Benchmark for (NH4)2SO3·H2O (P21/c)

### Volume
| source | value | notes |
|---|---|---|
| r2SCAN+rVV10 | 8.91 Å³/atom | calculated |
| measured | 9.20 Å³/atom | diffraction |

### Density
| source | value | notes |
|---|---|---|
| r2SCAN+rVV10 | 1.47 g/cm³ | calculated |
| measured | 1.41 g/cm³ | monoclinic, 298 K |
| measured | 1.428 g/cm³ | single crystal |

### Formation energy
| source | value | notes |
|---|---|---|
| r2SCAN+rVV10 | -0.826 eV/atom | calculated |
| measured | -1185 kJ/mol for (NH4)2SO3(H2O), or -0.7225 eV/atom | formation enthalpy, monoclinic, 298 K |
| measured | -284.22 kcal/mol for (NH4)2SO3(H2O), or -0.725 eV/atom | formation enthalpy, 298 K |